formula; symmetry; measured; theory; formation energy from the elements [eV atom⁻¹]
Bi2O2Se (bismuth oxyselenide); I4/mmm; formation enthalpy = -437.7 kJ/mol (298 K, temperature dependence of measured decomposition pressure); DFT (PBEsol); -1.1